crystal & symmetry & system & method & remark & result & expt. \\
\hline
N4 Nb1 Ti3 & Cmmm & - & DFT-PBEsol & - & lowest zone-center optical phonon frequency (negative if imaginary) 160.8 1/cm & - \\
ordered MoS1.5Se0.5 & Cm & - & GFN1-xTB (tight binding) & doubtful: it relaxed to a cell whose proportions differ from the given one's by over 8% & computed E_gap 1.1 eV & MoS1.5Se0.5 (alloy, P63/mmc): optical gap = 1.79 eV (1 layer, photoluminescence) \\
Ag6InBi & Pmm2 & - & DFT-PBEsol & - & density of states within about 0.2 eV of the Fermi energy 0.311 states/eV per atom & - \\
Hf2 Si4 Ta1 Ti1 & Pmm2 & - & DFT-PBE & - & density of states within about 0.2 eV of the Fermi energy 0.574 states/eV per atom & - \\
ordered GeS0.5Se0.5 & - & free-standing 2D crystal, +1.2% biaxial strain in its plane & DFT-PBE & - & electron affinity χ 3.4 eV & - \\
CaTi2GeO6 & Fm-3m & at 3 GPa & DFT-PBEsol & doubtful & hole effective mass (harmonic mean over directions) 1.256 m0 & - \\
B20 cobalt monosilicide & P2_13 & -2% biaxial strain in the (001) plane & DFT-PBEsol & - & crystal density 7.013 g/cm3; nearest-neighbor distance averaged over all atoms 2.273 Å; smallest first-neighbour distance of cobalt 2.273 Å; longest Co bond length in the first coordination shell 2.712 Å; out-of-plane strain normal to (001) 1.696 % & unstrained CoSi (cubic, P213): density = 6.65 g/cm³ \\
SiGeO4 & Cmmm & - & hybrid DFT (HSE06) & - & computed E_gap 4.7 eV & - \\